Computed values

At the HSE06@PBE level, monoclinic LuGa₂AlO₆ (#8) (+1.5% biaxial strain in the (001) plane) shows a computed Eg of 4.14 eV.

According to PBE0, trigonal ordered Ge₀.₃₇₅Si₀.₆₂₅ (#156) (+1.12% shear strain between [1-100] and [0001]) has a computed Eg of 1.84 eV.

At the revPBE level, tetragonal BaAl₂Te₄ (#97) shows a frequency of the lowest Γ-point optical mode (negative values denote imaginary frequencies) of 28.96 1/cm.

According to DFT-PBEsol, tetragonal BaSr₂Zr₃O₉ (#123) (remark: doubtful) has a directionally averaged hole effective mass (harmonic mean) of 1.463 m_e.

According to DFT (LDA), B31 NiSi (-1% biaxial strain in the (001) plane) has a mean atomic volume of 11.3 Å^3/atom. Measurements on unstrained NiSi (Pnma) find a volume of 12.09 Å³/atom (diffraction).

According to SevenNet-0 (machine-learned potential), trigonal Al₃P₂As (#156) (+2.4% biaxial strain in the (0001) plane) has a mean atomic volume of 22.3 Å^3/atom.

At the DFT-HSE06 level, cubic SrTiO₃ (#221) (-0.75% biaxial strain in the (001) plane) shows a computed Eg of 3.33 eV. Measurements on unstrained SrTiO3 (cubic perovskite, Pm-3m) find a band gap of 3.2 eV.

According to DFT-r2SCAN, tetragonal BiVO₄ (#125) (+2% biaxial strain in the (001) plane, other dimensions held) has a computed Eg of 1.77 eV.

According to DFT-PBEsol, Ga4Al2P5As (Pmm2) (-1.5% uniaxial strain along [010], other dimensions held) has a computed Eg of 1.21 eV.

According to DFT-PBE, zinc-blende BP (F-43m) has a Poisson's ratio νH in the Hill approximation of 0.127, a HV (empirical estimate) of 24.42 GPa, a longitudinal wave speed cL in a polycrystal of 11.33 km s⁻¹, a polycrystalline shear wave velocity of 7.410 km s⁻¹ and an elastic-constant Debye temperature TD of 1063 K. When it is measured, the Poisson's ratio is 0.15 (polycrystal, derived from nanoindentation modulus and X-ray bulk modulus), the microindentation hardness is 37 GPa (sphalerite (L.T.)) and the Debye temperature is 985 K.

According to DFT-PBEsol, tetragonal ordered W₀.₅Mo₀.₅O₃ (#103) (+1.5% uniaxial strain along [001], other dimensions held) has a total energy per atom referenced to zero strain of 1.036 meV/atom and a longitudinal stress in uniaxial tension (+) or compression (−) of 1.963 GPa.

According to HSE06@PBE, tetragonal Li₂CdSiTe₄ (#82) has a computed min. direct gap of 2.465 eV.

At the PET-OMAD-S (machine-learned potential) level, SbGaAs2 (Pm) shows a mean atomic volume of 26.6 Å^3/atom.

According to MACE-MPA-0 (machine-learned potential), tetragonal SrHfO₃ has a mean atomic volume of 13.9 Å^3/atom.

At the GFN1-xTB (tight binding) level, orthorhombic PbSi₃C₂Ge₂ (#35) (-1% uniaxial strain along [001]) shows a mean atomic volume of 17.2 Å^3/atom.

At the revPBE level, fcc Ti shows an electronic DOS in a window of about ±0.2 eV centered on the Fermi energy of 1.765 states/eV per atom, an average Fermi velocity of 3.258 10⁵ m/s, a Voigt–Reuss–Hill shear modulus of 37.23 GPa, an isotropic Young's modulus in the Voigt–Reuss–Hill (VRH) scheme of 99.87 GPa, a single-crystal elastic constant C11 of 129.9 GPa and a single-crystal elastic constant C12 of 92.40 GPa. Measurements on Ti (P63/mmc) find a shear modulus of 43.8 GPa (293 K) and a Young's modulus of 132.4 GPa (polycrystal, nanoindentation).

According to DFT (LDA), rhombohedral ordered Mg₀.₂Hg₀.₈O (#160) has a mean atomic volume of 15.4 Å^3/atom.

According to DFT-PBEsol, tetragonal WSiC₂ (#122) (-2% biaxial strain in the (001) plane) has an a-axis lattice constant of 4.531 Å, a c-axis lattice parameter of 8.890 Å, a mass per unit volume of 8.586 g/cm3, a nearest-neighbor distance averaged over all atoms of 1.916 Å, a shortest Si–neighbor distance in the first coordination shell of 1.880 Å and a longest Si bond length in the first coordination shell of 1.880 Å.

At the DFT (LDA) level, TiSi2C3 (P3m1) shows an electronic DOS in a window of about ±0.2 eV centered on the Fermi energy of 0.342 states/eV per atom.

At the PET-OMat-S+D3(BJ) (machine-learned potential) level, CdI2-type HfS₂ (+2% uniaxial strain along [11-20]) (remark: without LO-TO splitting) shows a highest phonon wavenumber at q = 0 (without LO–TO splitting) of 331 1/cm. Measurements on unstrained HfS2 (1T, P-3m1) find a highest zone-centre phonon of 340.2 cm⁻¹ (300 K, Raman scattering).

At the DFT-PBE level, rhombohedral Mo₂Nb₃N₅ (#166) shows a mass per unit volume of 8.501 g/cm3, a nearest-neighbor distance averaged over all atoms of 2.185 Å, an a-axis lattice constant of 3.130 Å, a c-axis lattice parameter of 37.35 Å and a mean distance between the molybdenum site and the 6 closest atoms of 2.191 Å.

At the PBE+D3(BJ) level, trigonal Bi₂SbSe₃ (#156) (-1% biaxial strain in the (0001) plane) shows a total energy per atom referenced to zero strain of 1.442 meV/atom and an average in-plane stress (tensile positive) of -0.813 GPa.

According to HSE06@PBE, cubic TlCl (#225) has a computed min. direct gap of 3.251 eV. Experimentally, TlCl (CsCl structure, Pm-3m) has a smallest direct gap of 3.41 eV (4.2 K, X6+ to X6-).

At the DFT-PBE level, trigonal CaBe₂CS (#156) shows a mean atomic volume of 13.0 Å^3/atom.

According to DFT-PBE, rock-salt TaC (remark: without LO-TO splitting) has a highest phonon wavenumber at q = 0 (without LO–TO splitting) of 549 1/cm.

At the MACE-MPA-0 (machine-learned potential) level, monoclinic ordered Sn₀.₂₅Ge₀.₂₅Si₀.₅O₂ (#6) (remark: without LO-TO splitting) shows a highest phonon wavenumber at q = 0 (without LO–TO splitting) of 855 1/cm.

According to MACE-MPA-0 (machine-learned potential), rhombohedral InScZnO₄ (#160) has a frequency of the lowest Γ-point optical mode (negative values denote imaginary frequencies) of 77.65 1/cm.

According to optB88-vdW, monoclinic ordered PtSSe₀.₅Te₀.₅ (#8) (-3% uniaxial strain along [100]) has an electronic DOS in a window of about ±0.2 eV centered on the Fermi energy of 0.223 states/eV per atom, a total energy per atom referenced to zero strain of 2.989 meV/atom and a longitudinal stress in uniaxial tension (+) or compression (−) of -1.456 GPa.

According to DFT-PBE, Te3MoO12 (R-3) (-0.5% biaxial strain in the (0001) plane) has an a-axis lattice constant of 10.44 Å, a c-axis lattice parameter of 6.449 Å, a mass per unit volume of 5.495 g/cm3, a nearest-neighbor distance averaged over all atoms of 1.924 Å, a shortest Mo–neighbor distance in the first coordination shell of 1.905 Å and a longest Mo bond length in the first coordination shell of 1.905 Å.

According to DFT-PBE, trigonal Tl₂CuInCl₆ (#164) has a computed Eg of 1.16 eV.

According to AM05, SrCaZr2O6 (Fm-3m) (remark: doubtful: it includes the strain energy of another functional's geometry) has a formation energy from the elements of -3.30 eV per atom.

According to DFT (LDA), SnGeO2 (Cm) has a computed min. direct gap of 2.046 eV.